First-principles data

Within r2SCAN+D3(BJ), NaScH4 (Cmcm) (remark: without LO-TO splitting) is found to have a highest-frequency Γ mode without LO–TO splitting of 1513 cm-1.

Within HSEsol, Ti2ZnIn (P4/mmm) (remark: without LO-TO splitting) is found to have a highest-frequency Γ mode without LO–TO splitting of 292 cm-1.

Within r²SCAN, trigonal In6P2AsSb3 (P3m1, #156) (remark: without LO-TO splitting) is found to have a highest-frequency Γ mode without LO–TO splitting of 309 cm-1.

Within rVV10, trigonal TiZrTaSe6 (titanium zirconium tantalum selenide) (P3m1, #156) ((0001) biaxial strain, ε = +1.5%) (remark: without LO-TO splitting) is found to have a highest-frequency Γ mode without LO–TO splitting of 267 cm-1.

Within vdW-DF-cx, PtNbSe4 (P2/m) (remark: without LO-TO splitting) is found to have a highest-frequency Γ mode without LO–TO splitting of 241 cm-1.

monoclinic MgNb2O6 (magnesium niobium oxide) (C2/m, #12) was studied in MACE-MPA-0 (machine-learned potential) (remark: without LO-TO splitting), where its highest-frequency Γ mode without LO–TO splitting equals 856 cm-1. When MgNb2O6 (Pbcn) is measured, the highest zone-centre phonon is 906.8 cm⁻¹ (powder, doped, Raman).

rhombohedral Na2TlInF6 (sodium thallium indium fluoride) (R3, #146) (shear strain of +4.5% between the [0001] and [11-20] directions) was studied in r²SCAN (remark: without LO-TO splitting), where its highest-frequency Γ mode without LO–TO splitting equals 472 cm-1.

Li2SrTe2 (P-3m1) was studied in PET-OMat-S (machine-learned potential) (remark: without LO-TO splitting), where its highest-frequency Γ mode without LO–TO splitting equals 308 cm-1.

Rb2AuAs (Cmcm) was studied in LDA (remark: without LO-TO splitting), where its highest-frequency Γ mode without LO–TO splitting equals 224 cm-1.

tetragonal AgZn2GaSe4 (silver zinc gallium selenide) (I-42m, #121) (uniaxial strain ∥ [110]: +1.2%) was studied in r²SCAN (remark: without LO-TO splitting), where its highest-frequency Γ mode without LO–TO splitting equals 248 cm-1.

Within SevenNet-0 (machine-learned potential), Mg3Se2Te (Imm2) (remark: without LO-TO splitting) is found to have a highest-frequency Γ mode without LO–TO splitting of 263 cm-1.

Within r²SCAN, orthorhombic Cd3STe2 (Imm2, #44) (remark: without LO-TO splitting) is found to have a highest-frequency Γ mode without LO–TO splitting of 261 cm-1.

Ca2Pb3O8 (C2/m) was studied in GGA-PBEsol (remark: without LO-TO splitting), where its highest-frequency Γ mode without LO–TO splitting equals 541 cm-1.

Within AM05, tetragonal CuYOSe (P4/nmm, #129) (pressurized to 5 GPa) (remark: without LO-TO splitting) is found to have a highest-frequency Γ mode without LO–TO splitting of 545 cm-1.

Within r2SCAN+D3(BJ), trigonal TaHf2Se3Te3 (P3m1, #156) (-4.5% equibiaxial strain in (0001), other strain components zero) (remark: without LO-TO splitting) is found to have a highest-frequency Γ mode without LO–TO splitting of 252 cm-1.

Within PET-OMat-S (machine-learned potential), monoclinic intermetallic Mg2AgZn2Hg (C2/m, #12) ((001) biaxial strain, ε = +0.75%) (remark: without LO-TO splitting) is found to have a highest-frequency Γ mode without LO–TO splitting of 238 cm-1.

orthorhombic BaCu2O3 (barium copper oxide) (Cmmm, #65) was studied in GGA-PBEsol (remark: without LO-TO splitting), where its highest-frequency Γ mode without LO–TO splitting equals 613 cm-1.

CaGeI4 (C2/m) was studied in vdW-DF2 (remark: without LO-TO splitting), where its highest-frequency Γ mode without LO–TO splitting equals 185 cm-1.

Within GGA-PBEsol, tetragonal BeGaAlSe4 (beryllium gallium aluminum selenide) (I-4, #82) (+1.6% equibiaxial strain in (001), other strain components zero) (remark: without LO-TO splitting) is found to have a highest-frequency Γ mode without LO–TO splitting of 480 cm-1.

orthorhombic Ba2SrO3 (barium strontium oxide) (Cmcm, #63) (pressurized to 6 GPa) was studied in r²SCAN (remark: without LO-TO splitting), where its highest-frequency Γ mode without LO–TO splitting equals 483 cm-1.

anti-CdI2-type Ti2O (P-3m1, #164) (uniaxial strain ∥ [1-100]: +1%) was studied in r²SCAN (remark: without LO-TO splitting), where its highest-frequency Γ mode without LO–TO splitting equals 495 cm-1.

Rh2O3(II)-type Ga2O3 ((010) biaxial strain, ε = +1%) was studied in HSE06 (remark: without LO-TO splitting), where its highest-frequency Γ mode without LO–TO splitting equals 723 cm-1. Experimentally, unstrained Ga2O3 (beta (monoclinic), C2/m) has a highest zone-centre phonon of 766.2 cm⁻¹ (single crystal, Raman spectroscopy).

Within HSE06, trigonal Al3In3Sb2As4 (P3m1, #156) (pressurized to 1 GPa) (remark: without LO-TO splitting) is found to have a highest-frequency Γ mode without LO–TO splitting of 378 cm-1.

Within GGA-PBEsol, eitelite MgNa2C2O6 (remark: without LO-TO splitting) is found to have a highest-frequency Γ mode without LO–TO splitting of 1438 cm-1.